Simulation summary

1. ordered Hf$_{0.5}$Zr$_{0.5}$Se$_2$ [No. 12], (100) plane strained biaxially by +0.5%: HSE06@PBE (remark: doubtful: the step to a band edge, which was taken from another method's bands, may not hold here) computed VBM–CBM gap 0.92 eV
2. TiW2NbO8 [P2/m], +3% biaxial strain in the (010) plane: PBEsol unit-cell parameter a 5.015 Å, unit cell dimension b 2.738 Å, unit-cell parameter c 10.03 Å, mass per unit volume 7.678 g/cm³, ⟨d$_{NN}$⟩ 2.005 Å, minimum first-shell coordination distance d$_{min}$ of Ti 1.985 Å
3. NiZnO$_2$ [No. 115]: PBE (remark: not the ground state) mean density of states in a window of roughly ±0.4 eV centred on E$_F$ 0.673 states/eV per atom, maximum site-projected spin moment 1.269 Bohr magnetons
4. ZrPt [No. 221]: LDA V/N 17.8 A^3/atom [experimental value: volume 18.13 Å³/atom (diffraction)]
5. HfRuC [No. 189]: PET-MAD-S 1.6 (machine-learned potential) ΔH$_f$ -0.41 eV per atom
6. ordered Sn$_{0.375}$Ge$_{0.375}$Si$_{0.25}$ [No. 156]: SevenNet-l3i5 (machine-learned potential) V/N 27.1 A^3/atom
7. 1T-SnSe$_2$, +1.5% uniaxial strain parallel to [1$\bar{1}$00]: SevenNet-0+D3(BJ) (machine-learned potential) V/N 25.0 A^3/atom [experimental value: unstrained SnSe2 (P-3m1): volume 25.74 Å³/atom (diffraction)]
8. Sc$_5$AlN$_6$ [No. 164]: PBEsol V/N 10.7 A^3/atom
9. ScAl2GaO6 [R3], +3.38% shear strain between [1-100] and [0001]: PBEsol strain energy E$_s$ 3.266 meV/atom, shear component of the stress tensor 3.197 GPa
10. Ge$_4$Si$_3$C$_3$ [No. 160], under an applied pressure of 1.5 GPa: r2SCAN mean density of states in a window of roughly ±0.2 eV centred on E$_F$ 0.242 states/eV per atom
11. CrNiAs$_2$Se$_6$ [No. 5], under an applied pressure of 8 GPa: rev-vdW-DF2 net magnetic moment μ 0.20 μB/atom
12. Pt$_3$Ni$_3$Sn$_2$ [No. 115], -1.6% uniaxial strain parallel to [110]: PBEsol strain energy E$_s$ 2.958 meV/atom, tension-positive uniaxial stress -4.059 GPa
13. TiTaSiGe [No. 47]: MACE-MPA-0 (machine-learned potential) min. optical phonon freq. at Γ (imag. as negative) -36.21 cm-1
14. Co$_3$Pt$_3$Fe$_2$ [No. 160]: EAM (force field) V/N 12.7 A^3/atom
15. Mg$_4$SnZnO$_6$ [No. 10], under an applied pressure of 4 GPa: PBEsol harmonic average of the effective mass of holes over crystal directions 1.550 mₑ
16. SiC [No. 156], sheared by +1.12% between the [0001] and [1$\bar{1}$00] axes: PBEsol min. optical phonon freq. at Γ (imag. as negative) 162.5 cm-1, mean electronic dielectric constant ε$_∞$ 7.162, polarization-averaged long-wavelength refractive index 2.676 [experimental value: unstrained SiC (moissanite, P63mc): refractive index 2.67; unstrained SiC (phase not stated): electronic permittivity 6.7 (approximate)]
17. NaNS$_2$ [No. 44]: PBE harmonic average of the effective mass of holes over crystal directions 2.612 mₑ
18. rhombohedral BaTiO$_3$, -3% uniaxial strain parallel to [0001]: PW91 harmonic average of the effective mass of holes over crystal directions 1.181 mₑ
19. MgZn2O3 [P3m1]: CHGNet 0.3.0 (machine-learned potential) shear modulus (VRH average) 30.41 GPa, VRH Young's modulus 83.72 GPa, stiffness matrix element C11 172.6 GPa, stiffness matrix element C12 88.10 GPa, stiffness matrix element C13 77.10 GPa, stiffness matrix element C33 186.7 GPa
20. Ni8CN [P4/mmm], no spin: PBE unit-cell parameter a 3.734 Å, unit-cell parameter c 7.450 Å, mass per unit volume 7.923 g/cm³, ⟨d$_{NN}$⟩ 2.010 Å
21. Sr3Ru2SnO9 [P4/mmm]: PBE unit-cell parameter a 4.019 Å, unit-cell parameter c 12.07 Å, mass per unit volume 6.196 g/cm³, ⟨d$_{NN}$⟩ 2.155 Å, minimum first-shell coordination distance d$_{min}$ of Ru 1.957 Å, first-shell Ru bond distance (max.) 2.010 Å
22. ordered W$_{0.5}$Mo$_{0.5}$O$_3$ [No. 35], under an applied pressure of 6 GPa: PBE (remark: doubtful) average electron effective mass 0.39 mₑ
23. hexagonal GeSb$_4$Te$_7$ [No. 164]: rev-vdW-DF2 unit-cell parameter a 4.304 Å, unit-cell parameter c 23.65 Å, mass per unit volume 6.359 g/cm³, ⟨d$_{NN}$⟩ 3.033 Å [experimental value: a = 4.21, c = 23.65 Å (hexagonal), density 6.503 g/cm³ (trigonal, calculated from lattice parameters)]
24. TaMo5N6 [C2/m]: MACE-MPA-0 (machine-learned potential) min. optical phonon freq. at Γ (imag. as negative) 100.2 cm-1
25. SiO2 [P1], -1% biaxial strain in the (001) plane: PBEsol unit-cell parameter a 4.889 Å, unit cell dimension b 7.039 Å, unit-cell parameter c 7.173 Å, mass per unit volume 1.948 g/cm³, ⟨d$_{NN}$⟩ 1.620 Å, minimum first-shell coordination distance d$_{min}$ of O 1.608 Å [experimental value: unstrained SiO2 (α-tridymite, triclinic (pseudo-orthorhombic), P1): density 2.281 g/cm³]
26. ordered Ga$_{0.5}$Al$_{0.5}$P [No. 156], -2% uniaxial strain parallel to [11$\bar{2}$0]: GFN1-xTB (tight binding) strain energy E$_s$ 2.924 meV/atom, tension-positive uniaxial stress -2.182 GPa
27. Zr$_4$Al$_3$C$_6$ [No. 194], sheared by +3.6% between the [0001] and [11$\bar{2}$0] axes: PBE mean density of states in a window of roughly ±0.4 eV centred on E$_F$ 0.096 states/eV per atom
28. B27 TiSi, +2% uniaxial strain parallel to [010]: PET-OMat-S (machine-learned potential) V/N 15.1 A^3/atom
29. LaVZn$_2$ [No. 123]: r2SCAN (remark: not the ground state) net magnetic moment μ 0.64 μB/atom
30. ordered MgS$_{0.6}$Se$_{0.2}$Te$_{0.2}$ [No. 44]: PBEsol ΔH$_f$ -1.23 eV per atom
31. InN [F-43m], -3% biaxial strain in the (001) plane: PET-OMat-S (machine-learned potential) V/N 15.7 A^3/atom [experimental value: unstrained InN (P63mc): volume 15.39 Å³/atom (diffraction)]
32. Ga4Al3N4Sb3 [Cm]: MACE-MPA-0 (machine-learned potential) (remark: doubtful: it relaxed to a cell whose proportions differ from the given one's by over 8%) shear modulus (VRH average) 27.92 GPa, VRH Young's modulus 74.77 GPa, ν$_{VRH}$ 0.339, v$_L$ (polycrystal) 4.598 km/s, transverse acoustic velocity v$_T$ in polycrystalline form 2.270 km/s, θ$_D$ from elastic constants 294.5 K